Calculated properties

Within HSE06, PtCoGeSi in P4mm (remark: doubtful: a missing or small moment may come from starting with too little spin, or none) is found to have an electronic DOS in a window of about ±0.2 eV centered on the Fermi energy of 0.332 states/eV per atom, a mean magnitude of the group velocity on the Fermi surface of 5.638 10⁵ m/s, a VRH shear modulus G of 68.46 GPa, a Young's modulus (Voigt–Reuss–Hill average) of 183.4 GPa, an elastic constant C<sub>11</sub> of 218.0 GPa and an elastic constant C<sub>12</sub> of 162.9 GPa.
LaPdGa<sub>2</sub>Si in I4mm was studied in SCAN, where its electronic DOS in a window of about ±0.2 eV centered on the Fermi energy equals 0.300 states/eV per atom.
Within MACE-MPA-0 (machine-learned potential), V3Cr3Ge2 in Pmm2 is found to have a volume of 12.5 A^3/atom.
Within PBEsol, TaV<sub>2</sub>Cr<sub>4</sub>Mo in Pmmm is found to have an electronic DOS in a window of about ±0.2 eV centered on the Fermi energy of 0.648 states/eV per atom, a VRH shear modulus G of 85.89 GPa, a Young's modulus (Voigt–Reuss–Hill average) of 230.6 GPa, a Poisson's ratio (Hill) of 0.343, a longitudinal sound speed in the polycrystalline material of 6.157 km s⁻¹ and a S-wave velocity of the polycrystalline material of 3.014 km s⁻¹.
Within PET-MAD-S 1.6 (machine-learned potential), Cs<sub>2</sub>RbBiF<sub>6</sub> in Fm-3m is found to have a volume of 23.6 A^3/atom. In the lab, it shows a volume of 22.96 Å³/atom (diffraction).
Hf2Nb5 in I4/mmm was studied in SevenNet-0 (machine-learned potential), where its formation enthalpy equals 0.03 eV atom⁻¹.
Within PET-OMat-S (machine-learned potential), CaEuMg<sub>4</sub>Cu<sub>4</sub> in P-1 is found to have a B<sub>0</sub> of 42 GPa.
Within MACE-MPA-0 (machine-learned potential), ZrCoZn<sub>5</sub> in P4/mmm ((001)-plane biaxial strain: -2.4%) is found to have a volume of 16.0 A^3/atom.
CuZrF6 in P21/c was studied in SevenNet-l3i5 (machine-learned potential), where its formation enthalpy equals -2.76 eV atom⁻¹.
Within PET-OMat-S (machine-learned potential), MgY<sub>2</sub>Ag in Amm2 (remark: without LO-TO splitting) is found to have a highest Γ-point phonon frequency of 241 cm⁻¹.
Within rVV10, Zr<sub>2</sub>TiS<sub>2</sub>Se<sub>4</sub> in P3m1 is found to have a volume of 23.9 A^3/atom.
Within LAK, PbMoF<sub>6</sub> in P312 (uniaxial strain ε = -1.5% along [0001]) is found to have a net magnetization of 0.25 μ_B/atom.
LuCo<sub>2</sub>Ni in P4/mmm was studied in LDA, where its electronic DOS in a window of about ±0.2 eV centered on the Fermi energy equals 1.251 states/eV per atom, its mean magnitude of the group velocity on the Fermi surface equals 2.181 10⁵ m/s, its spin polarization near the Fermi level equals -77.08 % and its largest single-site spin moment (m<sub>max</sub>) equals 1.194 μB.
Within PBEsol, LiAgIn<sub>2</sub>Se<sub>4</sub> in Ama2 is found to have a formation enthalpy of -0.56 eV atom⁻¹.
Within PBEsol, Na2ZnSiSe4 in I-42m is found to have a real refractive index (193 nm) of 2.065, an extinction coefficient at 193 nm of 1.630 and a long-wavelength refractive index n<sub>∞</sub> averaged over polarisation directions of 2.289.
double perovskite Sr<sub>2</sub>AlTaO<sub>6</sub> (uniaxial strain ε = -2% along [110]) was studied in PBEsol, where its volume equals 11.7 A^3/atom.
Within WC, NiCuAl<sub>4</sub> in P3m1 is found to have an electronic DOS in a window of about ±0.2 eV centered on the Fermi energy of 0.345 states/eV per atom.
Within PBEsol, HMnOI in Pmc2<sub>1</sub> ((010) biaxial strain, ε<sub>∥</sub> = -3%, ε<sub>⊥</sub> = 0) is found to have an effective mass of electrons of 0.47 m_0.
B2 CaO (2 GPa) was studied in PBEsol, where its calculated lowest direct bandgap equals 2.973 eV. In experiments on CaO (NaCl type, Fm-3m) at ambient pressure, the smallest direct gap is 6.88 eV (single crystal, 2 K, direct gap at X point).
IrF4 in Fdd2 (+0.5% biaxial strain in the (100) plane) was studied in HSE06, where its net magnetization equals 0.20 μ_B/atom.
MgNiC<sub>2</sub> in P4/nmm was studied in PET-OMat-S (machine-learned potential), where its volume equals 10.5 A^3/atom.
Within GW (G0W0@PBE), LaTlTe<sub>2</sub> in R-3m is found to have a calculated bandgap of 1.85 eV.
Within r2SCAN, Sr<sub>2</sub>ZrPbO<sub>6</sub> in I4/m is found to have a density ρ of 6.619 g/cc, an average distance from each atom to its closest neighbor of 2.194 Å, an a-axis length of 5.818 Å, a c-axis lattice parameter of 8.444 Å and a Pb-site bond length averaged over the 6 nearest neighbours of 2.153 Å.
Within PET-MAD-S 1.6 (machine-learned potential), Al<sub>5</sub>Ga<sub>3</sub>N<sub>8</sub> in C222 (uniaxial strain ε = -1.5% along [100]) is found to have a volume of 8.6 A^3/atom.